DFT results

We ran r2SCAN+rVV10 on the Ir(100)/Sr3Ti2O7(001) interface and found that its shortest nearest-neighbour distance across the interface is 2.19 Å and its interface dipole is 3.93 eV.

We ran r2SCAN+rVV10 with HSE06 band edges on LaCd(100) on CaO(100) (remark: this method failed a lab check: a barrier's change between two metals on one substrate) and found that its n-type Schottky barrier height is 2.38 eV and its p-type Schottky barrier height is 2.93 eV.

When amorphous Si0.6Al0.4N1.2 in contact with 4H-SiC is calculated with r2SCAN with hybrid band edges (remark: a learned potential made the glass; this method failed a lab check: barrier for electrons), the conduction band offset (Si0.6Al0.4N1.2 relative to 4H-SiC) is 0.851 eV.

We ran r2SCAN on L12 Pt3In (Pm-3m) and found that its average volume per atom is 16.2 Å^3/atom. Experiment gives it a volume of 15.86 Å³/atom (diffraction).